Computed values

Crystal & Symmetry & experimental value & Functional & Remark & Result \\
\hline
α-NaFeO2-type SrHfN2 & R-3m & - & r2SCAN & - & volume 14 Å³/atom \\
hydrogen in rhodium with 10 ppm of iridium at +1 GPa and 135°C & - & - & VASP (PBEsol) & positive pressure is hydrostatic tension & migration barrier 0.547 eV; trap's binding energy -0.00733 eV; log10 of the apparent D in m²/s -13.06; log10 of the apparent Sieverts' constant in mol/(m³ Pa^½) -1.16 \\
Si(111) surface with 2/3 ML of H and 1/3 ML of Cl & - & - & VASP (HSE06) & - & electron affinity 4.39 eV \\
Np2NiB2N2 & P-4m2 & - & r2SCAN & - & net moment 0.0 μB/atom \\
0.65 µm of Al3GaSb4, doped to 1e15 cm⁻³ & - & - & VASP (mBJ) & an upper limit & log10 of the tunnelling current at breakdown -20 A/cm² \\
Hg2Zr5N4 & P-3m1 & - & r2SCAN & - & calculated band gap 0.0 eV \\
TlY2CuSe4 & R3m & - & r2SCAN & - & net moment 0.0 μB/atom \\
Ra2FeNbO6 & P63mc & - & r2SCAN & - & density 7.84 g/cm³; energy above competing phases 26 meV/atom; cohesive energy 5.84 eV/atom \\
YRh2B2C & I4/mmm & - & r2SCAN & - & density 7.42 g/cm³; energy above competing phases -4 meV/atom; cohesive energy 6.51 eV/atom; states at Fermi level 0.33 per eV per atom \\
RbLuS2 & R-3m & - & r2SCAN+rVV10 & - & energy of formation -2.1 eV/atom \\
ZnTe, doped with 10^17.9 cm⁻³ As, grown at 1000 °C with anion share 0.28 & - & - & VASP (PBEsol) & - & log10 of the holes per cm³ 18.60; log10 of the compensating charge per cm³ 14.24; log10 of the solubility per cm³ 20.44; supersaturation -1.11 eV \\
chalcopyrite AgInS2 & I-42d & volume = 24.16 Å³/atom (diffraction) & r2SCAN & - & volume 25 Å³/atom \\